Within r2SCAN+U, K2MnBr6 (Fm-3m) is found to have a cell volume per atom of 31 Å^3/atom.
Cs2Ni2As2O3(AsO4)2 (P1) was studied in HSE06, where its cell volume per atom equals 19 Å^3/atom.
Within r2SCAN, IrS2 (Pbcn) is found to have a cell volume per atom of 17 Å^3/atom. In experiments on IrS2 (Pnma), the volume is 16.54 Å³/atom (diffraction).
Within r2SCAN, EuThRh2H6 (Fm-3m) is found to have a cell volume per atom of 10 Å^3/atom.
Within r2SCAN+rVV10, Y2Te3 (R-3m) is found to have a cell volume per atom of 35 Å^3/atom.
Within r2SCAN, CuCr2VO6 (R3) is found to have a cell volume per atom of 10 Å^3/atom.
La2NH3 (P-3m1) was studied in r2SCANh, where its cell volume per atom equals 13 Å^3/atom.
Within r2SCAN, Cs2PdF4 (I4/mmm) is found to have a cell volume per atom of 20 Å^3/atom.